DFT-r2SCAN predicts that La<sub>2</sub>GaGe<sub>2</sub> [Amm2] has a ΔE<sub>f</sub> of -0.88 eV/atom.
r2SCAN+rVV10 predicts that TlZnCl3 [Cmcm] has a mass per unit volume of 5.39 g/cm^3 and a cohesive energy (E<sub>coh</sub>) of 2.93 eV/atom.
DFT-r2SCAN predicts that UAu<sub>2</sub>Al<sub>2</sub> [P4/nmm] has a maximum local magnetic moment of 2.67 μ_B, a μ_0M_s of 0.00 T, an abs(P(E<sub>F</sub>)) of 0.0 % and a lowest energy among non-FM spin configurations, referenced to FM of -36 meV per magnetic atom.
DFT-PBE predicts that FeCoRhAl [F-43m] has a mass per unit volume of 7.99 g/cm^3, a cohesive energy (E<sub>coh</sub>) of 5.22 eV/atom and a density of states at the Fermi energy of 0.34 per eV per atom.
r2SCAN+rVV10 gives HgHfSe<sub>2</sub> [P-3m1] a bulk modulus B<sub>0</sub> of 29 GPa.
DFT-r2SCAN predicts that CaHgF<sub>4</sub> [P4/mmm] has a mass per unit volume of 6.32 g/cm^3, an energy above the convex hull of competing phases of 1 meV atom⁻¹ and a cohesive energy (E<sub>coh</sub>) of 3.94 eV/atom.
DFT-HSE06 predicts that BiZnO2Br [P4mm] has a computed minimum direct band gap of 3.94 eV.
DFT-r2SCAN gives Na<sub>2</sub>SrCo(PO<sub>4</sub>)<sub>2</sub> [P2<sub>1</sub>/c] a mass per unit volume of 3.91 g/cm^3, an energy above the convex hull of competing phases of -8 meV atom⁻¹ and a cohesive energy (E<sub>coh</sub>) of 5.22 eV/atom.
DFT-PBE gives Co<sub>2</sub>Zn [Fd-3m] a ΔE<sub>f</sub> of 0.14 eV/atom.
DFT-PBE gives Mg<sub>2</sub>Ir<sub>6</sub>B [Fm-3m] a mass per unit volume of 15.71 g/cm^3, a cohesive energy (E<sub>coh</sub>) of 6.19 eV/atom and a density of states at the Fermi energy of 0.79 per eV per atom.
r2SCAN+rVV10 gives Mg<sub>2</sub>ZrCd [R-3] a ΔE<sub>f</sub> of 0.04 eV/atom.
DFT-r2SCAN gives KBiP2O7 [Cmcm] a computed minimum direct band gap of 5.05 eV.
When ScB2 (P6/mmm) is measured, the volume is 10.08 Å³/atom (diffraction). DFT-r2SCAN gives AlB2-type ScB<sub>2</sub> an atomic volume of 10.1 Å³/atom.
DFT-r2SCAN predicts that Os<sub>2</sub>TaAl [Fm-3m] has a computed E<sub>gap</sub> of 0.00 eV.
DD-r2SCANH with spin-orbit coupling predicts that IrTeBr [P3m1] has an E<sub>g</sub>^dir − E<sub>g</sub> (DD-r2SCANH) of 0.45 eV.
DFT-r2SCAN gives ordered CaCd<sub>1.5</sub>Zn<sub>0.5</sub> [R-3m] a computed E<sub>gap</sub> of 0.00 eV.